Formula; Space group; System; experiment; Theory; Remark; ω_max(Γ) [cm^-1]
SnBr2I2; C2/c; at 1.5 GPa; -; rVV10; without LO-TO splitting; 241
MgNiPd2; P4/mmm, #123; -; -; DFT-r2SCAN; without LO-TO splitting; 302
A15 Mo3Al; Pm-3n, #223; -; -; MACE-MPA-0 (machine-learned potential); without LO-TO splitting; 313
BaCaCdS3; Cmcm, #63; -; -; DFT-r2SCAN; without LO-TO splitting; 308
Pb3S2Se; P-3m1, #164; -; -; PET-MAD-S 1.6 (machine-learned potential); without LO-TO splitting; 224
BaSrScNbO6; Cm; +1% biaxial strain in the (001) plane; -; DFT-r2SCAN; without LO-TO splitting; 797
Pt4NiAu; P4/mmm, #123; -; -; EAM (force field); without LO-TO splitting; 229
SnGe4Pb; Imm2, #44; P = 3 GPa; -; DFT-r2SCAN; without LO-TO splitting; 269
TiSn2Se6; C2/m, #12; -; -; r2SCAN+rVV10; without LO-TO splitting; 270
Pt3Ge; Pm-3m, #221; at the lattice parameters of Ni3Ge; -; DFT-PBEsol; without LO-TO splitting; 360
Ni4SeTe3; R3m; -; -; DFT-r2SCAN; without LO-TO splitting; 266
PbSi2CGe2; P3m1, #156; -; -; PET-OMat-S (machine-learned potential); without LO-TO splitting; 708
gahnite (zinc aluminate); -; (110) in-plane biaxial strain of -2%; unstrained ZnAl2O4 (Fd-3m): highest zone-centre phonon = 758 cm⁻¹ (single crystal, Raman); r2SCAN+D3(BJ)-ATM; without LO-TO splitting; 812
Ag3BiSe4; I-42m, #121; -; -; DFT-r2SCAN; without LO-TO splitting; 169
Hf2InB2; Cmmm, #65; -; -; PET-MAD-S 1.6 (machine-learned potential); "doubtful: it relaxed to a cell whose proportions differ from the given one's by over 8%; without LO-TO splitting"; 956
Ta2Se; P4/nmm, #129; (001) in-plane biaxial strain of +2%; -; rVV10; without LO-TO splitting; 208
KLuO2; P63/mmc, #194; at the lattice parameters of KYO2; -; DFT-r2SCAN; without LO-TO splitting; 482
Pb3SnSe4; R-3m, #166; -; -; DFT (LDA); without LO-TO splitting; 160
ordered MoNi2Al1.5Ga1.5; I4/mmm, #139; -; -; DFT-PBEsol; without LO-TO splitting; 337
W3TiC2Si2; P3m1, #156; -; -; DFT-PBEsol; without LO-TO splitting; 671
indium monotelluride; Fm-3m, #225; under +1.5% shear between [001] and [110]; -; DFT-HSE06; without LO-TO splitting; 80
Cs2MoF5; P4/mmm, #123; (001) in-plane biaxial strain of -0.75%; -; DFT-PBEsol; "not the ground state; without LO-TO splitting"; 503
ReAlPb; P4/nmm, #129; -; -; PET-OMAD-S (machine-learned potential); without LO-TO splitting; 362
Lu2HfN3; P-3m1, #164; at the lattice parameters of Y2HfN3; -; DFT-HSE06; without LO-TO splitting; 494